First-principles data

[GGA-PBEsol] CuCNSe (#160): static permittivity = 5.9
[GGA-PBEsol] SnSiO4 (I-4m2): static permittivity = 28.4
[r²SCAN+D4] sylvite (KCl): static permittivity = 4.6; vs experiment: static permittivity = 4.8
[GGA-PBEsol] RbCsKCu3P2 (#166), 2 + 2 superlattice (remark: doubtful): static permittivity = 12.7
[GGA-PBEsol] Sr4AgAuO4F2 (C2/m): static permittivity = 11.0
[SG4] MgP2 (#98) (remark: doubtful): static permittivity = 13.0
[GGA-PBEsol] YLuBi2O8 (#5), 1 + 1 superlattice (remark: doubtful): static permittivity = 22.2
[GGA-PBEsol] MgAsP (C222), 2 + 2 superlattice (remark: doubtful): static permittivity = 14.4
[GGA-PBEsol] LiLuPdSi (#216) (remark: doubtful): static permittivity = 25.1
[DFT-LDA] CuAu-ordered AlGaN2 (P-4m2), 1 + 1 superlattice: static permittivity = 9.1
[GGA-PBEsol] CsRbCaMgSb2 (#6), 2 + 2 superlattice (remark: doubtful): static permittivity = 11.9
[GGA-PBEsol] rock-salt AgBr (Fm-3m): static permittivity = 13.5; vs experiment: static permittivity = 12.5 (295 K)
[GGA-PBEsol] Cu2C2N2SeS (#7), 2 + 2 superlattice: static permittivity = 5.9
[GGA-PBEsol] LaLuO3 (#13), 2 + 2 superlattice: static permittivity = 24.5; vs experiment: LaLuO3 (perovskite, Pnma): static permittivity = 22 (single crystal)
[GGA-PBEsol] K2Al2SeS3 (#8): static permittivity = 11.2
[GGA-PBEsol] Cs2CaMgSb2 (#115) (remark: doubtful): static permittivity = 11.9